DFT-PBE predicts that K₂TaNbO₆ (P4/mmm) has an effective mass of electrons of 0.41 mₑ.
As measured, LaAlO3 (Pm-3m) has a volume of 11.08 Å³/atom (diffraction). DFT-PBE gives LaAlO₃ (P3m1) a volume per atom of 13 Å^3/atom.
DFT (LDA) predicts that In2AlAsSb2 (F222) (+1.5% biaxial strain in the (001) plane) has a computed band gap of 0.0 eV.
SevenNet-l3i5 (machine-learned potential) predicts that Zn2PH (P-6m2) has a volume per atom of 17 Å^3/atom.
SevenNet-0+D3(BJ) (machine-learned potential) predicts that Cs₂Cu₂Cl₃Br₃ (Cm) has a volume per atom of 28 Å^3/atom.
DFT-r2SCAN gives TiTa (P6̄m2) a DOS near EF (about ±0.2 eV) of 1.397 states/eV per atom and an average Fermi velocity of 3.298 10⁵ m/s.
PET-OMat-S (machine-learned potential) gives Cs₂NiO₂ (I4/mmm) a volume per atom of 27 Å^3/atom.
DFT-PBE gives Fe₃NiB₄ (Pm) (+2.4% equibiaxial strain in (010)) a volume per atom of 8 Å^3/atom.